First-principles data

Formula & Space group & Case & measured & Functional & Remark & Result \\
\hline
CoNiIn2 & P4/mmm & -2.4% biaxial strain in the (001) plane, other dimensions held & - & DFT-PBEsol & without LO-TO splitting & highest phonon wavenumber at q = 0 (without LO–TO splitting) 219 1/cm \\
Pb$_{2}$ZrTaO$_{6}$ & P4/mmm, no. 123 & - & - & LAK & doubtful: it includes the strain energy of another functional's geometry & E$_{f}$ -2.58 eV atom⁻¹ \\
Ge$_{9}$Si & R3m, no. 160 & - & - & PET-OMat-S (machine-learned potential) & - & atomic volume 23.5 Å^3/atom \\
Janus SnSSe & P3m1, no. 156 & (0001) in-plane biaxial strain of +1% & - & GW (G₀W₀@PBE) & - & calculated direct gap E$_{g}$,dir 1.516 eV \\
Sc$_{2}$BiLaO$_{6}$ & P$\bar{3}$m1, trigonal & - & - & DFT-PBEsol & - & volumetric mass density 6.053 g/cm3; mean nearest-neighbour distance 2.122 Å; lattice constant a 3.678 Å; c lattice constant 12.50 Å; mean distance d$_{avg}$ of the 2 nearest atoms from the Sc site 2.040 Å \\
rock-salt SnTe & - & - & volume 31.55 Å³/atom (diffraction) & DFT (LDA) & - & atomic volume 30.3 Å^3/atom \\
BiBr$_{3}$ & - & freestanding sheet & - & PBEsol+D3(BJ) & - & calculated direct gap E$_{g}$,dir 3.110 eV \\
HfZn & Pm$\bar{3}$m, no. 221 & - & - & DFT (LDA) & - & atomic volume 16.7 Å^3/atom \\
MoTaN2 & P-6m2 & - & - & PET-MAD-S 1.6 (machine-learned potential) & without LO-TO splitting & highest phonon wavenumber at q = 0 (without LO–TO splitting) 654 1/cm \\
MgY$_{6}$Ag & P$\bar{6}$m2, no. 187 & - & - & RPBE & - & DOS near E$_{F}$ (about ±0.2 eV) 1.464 states/eV per atom \\
TaNbVC$_{2}$ & R3m, no. 160 & - & - & PET-OMAD-S (machine-learned potential) & - & arithmetic mean of the Voigt and Reuss shear moduli 112.0 GPa; Hill-averaged Young's modulus 289.2 GPa; stiffness matrix element C11 419.7 GPa; stiffness matrix element C12 119.1 GPa; stiffness matrix element C13 151.2 GPa; stiffness matrix element C33 391.6 GPa \\
Si2CGe & P3m1 & +2.25% uniaxial strain along [1-100] & - & DFT-PBEsol & - & average strain perpendicular to the loading direction -0.559 % \\
ReO3-type WO$_{3}$ & - & [001] axis strained uniaxially by -3% & - & vdW-DF-cx & doubtful & hole eff. mass (directional harmonic avg.) 1.652 m_0 \\
W$_{2}$GeSi$_{3}$ & Pm, no. 6 & [001] axis strained uniaxially by -3% & - & RPBE & - & calculated electronic band gap 0.00 eV \\
hexagonal Na3Sb & P63/mmc & - & - & DFT (LDA) & - & stiffness matrix element C33 54.90 GPa; stiffness matrix element C44 9.27 GPa; Poisson's ratio (Hill) 0.243; longitudinal acoustic velocity (polycrystalline average) 3.801 km s⁻¹; v$_{t}$ (polycrystal) 2.215 km s⁻¹; elastic Debye temperature θ$_{D}$ 242.6 K \\
InScNiO$_{4}$ & I4mm, no. 107 & - & - & MACE-MPA-0 (machine-learned potential) & - & lowest zone-centre optic mode frequency (negative when imaginary) -205.8 1/cm \\
SiO$_{2}$ & Fd$\bar{3}$m, no. 227 & - & SiO2 (P42/mnm): optical gap 8.75 eV (single crystal, 290 K, optical absorption threshold) & DFT-PBEsol & - & calculated direct gap E$_{g}$,dir 5.480 eV \\
Cr2SbO5 & I41/amd & - & - & PBE+U & - & E$_{f}$ -1.91 eV atom⁻¹ \\
VNbN & P3m1, no. 156 & - & - & DFT-PBEsol & - & E$_{f}$ -0.95 eV atom⁻¹ \\
Ga$_{5}$P$_{4}$As & R3m, no. 160 & - & - & MACE-MPA-0+D3(BJ) (machine-learned potential) & without LO-TO splitting & highest phonon wavenumber at q = 0 (without LO–TO splitting) 372 1/cm \\
NbV3O8 & Cmmm & +6.75% shear strain between [001] and [100] & - & DFT-PBE & - & mean nearest-neighbour distance 1.937 Å; minimum distance from V to its nearest neighbors 1.893 Å; d$_{max}$ from V to its first coordination shell 2.049 Å \\
Ti$_{2}$TaNbO$_{8}$ & Pnc2, no. 30 & - & - & DFT-PBEsol & - & atomic volume 10.9 Å^3/atom \\
Co3NiSi8 & Cmmm & at 5 GPa & - & DFT-PBEsol & - & DOS near E$_{F}$ (about ±0.4 eV) 0.249 states/eV per atom \\
Ge$_{3}$SiO$_{8}$ & C2, no. 5 & biaxially strained by +1.6% in the (010) plane, cell otherwise fixed & - & DFT-r2SCAN & - & calculated direct gap E$_{g}$,dir 4.258 eV \\
Al$_{3}$P$_{2}$As & P3m1, no. 156 & [1$\bar{1}$00] axis strained uniaxially by +0.75% & - & GFN1-xTB (tight binding) & - & elastic strain energy 0.354 meV atom⁻¹; tension-positive uniaxial stress 0.702 GPa \\
ScAlN$_{2}$ & I4$_{1}$/amd, no. 141 & - & - & MACE-MPA-0+D3(BJ) (machine-learned potential) & - & relative energy E$_{rel}$ (reference: R$\bar{3}$m structure) 58.72 meV atom⁻¹ \\
AlGaAsP & Pmm2, no. 25 & (010) in-plane biaxial strain of -1.2% & - & GFN1-xTB (tight binding) & - & elastic strain energy 2.593 meV atom⁻¹; mean in-plane stress (negative in compression) -1.581 GPa \\
β-Ga$_{2}$O$_{3}$ & C2/m, no. 12 & (010) in-plane biaxial strain of +1.5% & unstrained Ga2O3 (C2/m): volume 10.44 Å³/atom (273 K, diffraction) & DFT-PBEsol & - & atomic volume 10.8 Å^3/atom \\
MgHg$_{3}$Zn$_{2}$S$_{6}$ & P3m1, no. 156 & [0001] axis strained uniaxially by -1.5% & - & DFT-PBE & - & average strain perpendicular to the loading direction 0.479 % \\
HfVSe$_{2}$Te$_{2}$ & - & freestanding sheet, uniaxially strained by +2% along a shortest lattice vector, transverse dimensions unchanged & - & DFT-PBEsol & - & magnetic moment 0.23 μ_B/atom \\
MgHf$_{2}$O$_{5}$ & Cmcm, no. 63 & - & - & DFT-PBEsol & - & E$_{f}$ -3.43 eV atom⁻¹ \\
Nb$_{2}$VNi$_{9}$ & P6$_{3}$mc, no. 186 & - & - & DFT-PBE & - & magnetic moment 0.24 μ_B/atom \\